Calculated properties

When Al$_{0.75}$Sc$_{0.25}$N:Gd (4.17 cat%), layered hexagonal structure with the layers fixed flat (σ = 0, single SQS configuration, Al$_{34}$Sc$_{12}$Gd$_{2}$N$_{48}$) is calculated with DFT-LDA (remark: not checked against measurements), the unit-cell edge length a is 3.402 Å and the c lattice parameter is 4.268 Å.
We ran r2SCAN+rVV10 on a (001) superlattice of rutile TiO2 and SnO2 (2 and 1 cation planes in turn, stress-free, space group P21/c, the ideal rutile cell's axes a ≤ b) (remark: not checked against measurements; the rutile cell can't hold a distortion that may lower it) and found that its unit-cell edge length a is 4.642 Å, its b-axis length is 4.643 Å, its unit cell parameter c is 3.037 Å, its V$_{f}$.u. is 32.73 Å³ and its maximum lattice angle deviation from 90° is 0.1 deg.
Experimentally, LaOs2Si2 (I4/mmm) has a = 4.199 Å. We ran RPBE on LaOs2Si2 in I4/mmm and found that its lattice parameter along the a axis is 4.2562 Å and its unit-cell parameter c is 10.1296 Å.
When HfCoAs in #62 (cell setting with b < a < c) is calculated with r2SCAN meta-GGA, the lattice parameter along the a axis is 6.430 Å, the cell length b is 3.796 Å and the unit-cell parameter c is 7.193 Å.
We ran r2SCAN+rVV10 on Pca2_1 Hf$_{0.5}$Zr$_{0.5}$O$_{2}$:Mo with 12.5% Mo and 6.25% charge-compensating vacancies, both on the cation sublattice (σ = 0, single SQS configuration, Zr$_{14}$Hf$_{12}$Mo$_{4}$O$_{64}$) (remark: not checked against measurements) and found that its unit-cell edge length a is 5.403 Å, its b-axis lattice constant is 4.989 Å and its c lattice parameter is 5.089 Å.
When Ca-substituted polar orthorhombic HfO$_{2}$ with Ca on 6.25% of cation sites and 3.12% of the O sites vacant to compensate it ((001) film, biaxial strain ε = 0%, one quasi-random cation arrangement in a Hf$_{30}$Ca$_{2}$O$_{62}$ cell) is calculated with r2SCAN+rVV10 (remark: not checked against measurements), the unit-cell edge length a is 5.241 Å, the b-axis lattice constant is 5.023 Å and the c lattice parameter is 5.085 Å.
We ran DFT (PBEsol) on perovskite SrTiO3 with 3 Ba for Sr in 4 formula units (lowest arrangement found, (001) film at 0% biaxial strain, space group Pm, pseudocubic axes a ≤ b) (remark: not checked against measurements; for one orientation of the dopants) and found that its unit-cell edge length a is 3.966 Å, its b-axis length is 3.966 Å, its unit cell parameter c is 3.964 Å, its V$_{f}$.u. is 62.34 Å³, its ⟨B–X–B⟩ angle (B = octahedral cation, X = bridging anion) is 173.1 deg and its maximum lattice angle deviation from 90° is 0.1 deg.
We ran DFT (PBEsol) on B3-type ZnO with Mg at 50% cation-site occupancy (σ = 0, single SQS configuration, Zn$_{24}$Mg$_{24}$O$_{48}$) (remark: not checked against measurements) and found that its unit-cell edge length a is 4.557 Å.
When SrTiO$_{3}$ (perovskite, 4 f.u.) with 1 Al-for-Ti and 1 Ta-for-Ti substitutions (lowest-energy configuration found, zero stress, space group P4/m, pseudocubic axes with a ≤ b ≤ c) is calculated with DFT (PBEsol) (remark: not checked against measurements), the unit-cell edge length a is 3.870 Å, the b-axis length is 3.870 Å, the unit cell parameter c is 3.916 Å, the V$_{f}$.u. is 58.66 Å³ and the ⟨B–X–B⟩ angle (B = octahedral cation, X = bridging anion) is 172.0 deg.
We ran r2SCAN meta-GGA on planar-constrained hexagonal h-GaN with 8.33% of the cations replaced by Mg and 4.17% by Nb (σ = 0, single SQS configuration, Ga$_{42}$Mg$_{4}$Nb$_{2}$N$_{48}$) (remark: not checked against measurements) and found that its unit-cell edge length a is 3.335 Å and its c lattice parameter is 4.704 Å.
We ran DFT-LDA on B3-type Zn$_{0.67}$Mg$_{0.33}$O with Be at 16.7% cation-site occupancy (σ = 0, single SQS configuration, Zn$_{24}$Mg$_{16}$Be$_{8}$O$_{48}$) (remark: not checked against measurements) and found that its unit-cell edge length a is 4.373 Å.
When Be-substituted ZnO in the rocksalt structure (Be cation-site fraction 4.17%) (σ = 0, single SQS configuration, Zn$_{46}$Be$_{2}$O$_{48}$) is calculated with r2SCAN+rVV10 (remark: not checked against measurements), the unit-cell edge length a is 4.249 Å.
When Hf$_{0.5}$Zr$_{0.5}$O$_{2}$ (polar orthorhombic, Pca2_1) with Y on 6.25% of cation sites and O-site vacancies of which 1.56% of O sites are compensating and 3.12% uncompensated (σ = 0, single SQS configuration, Hf$_{15}$Zr$_{15}$Y$_{2}$O$_{61}$) is calculated with DFT-LDA (remark: not checked against measurements), the unit-cell edge length a is 5.206 Å, the b-axis lattice constant is 5.009 Å and the c lattice parameter is 5.026 Å.
When gallium-doped wurtzite Al$_{0.67}$Sc$_{0.33}$N (8.33% of cation sites) ((0001) film, biaxial strain ε = -1%, one quasi-random cation arrangement in an Al$_{28}$Sc$_{16}$Ga$_{4}$N$_{48}$ cell) is calculated with DFT (PBEsol) (remark: not checked against measurements), the unit-cell edge length a is 3.238 Å and the c lattice parameter is 5.072 Å.
We ran r2SCAN meta-GGA on lanthanum-doped wurtzite GaN (33.3% of cation sites) ((0001) film, biaxial strain ε = +1%, one quasi-random cation arrangement in a Ga$_{32}$La$_{16}$N$_{48}$ cell) (remark: not checked against measurements) and found that its unit-cell edge length a is 3.479 Å and its c lattice parameter is 5.480 Å.
We ran DFT (PBEsol) on yttrium- and titanium-doped Pca2_1 HfO$_{2}$ with the two dopants on 12.5% and 6.25% of the cation sites respectively and 3.12% of the O sites vacant for charge compensation (σ = 0, single SQS configuration, Hf$_{26}$Y$_{4}$Ti$_{2}$O$_{62}$) (remark: not checked against measurements; the polar phase is strongly distorted) and found that its unit-cell edge length a is 5.197 Å, its b-axis lattice constant is 5.066 Å and its c lattice parameter is 5.077 Å.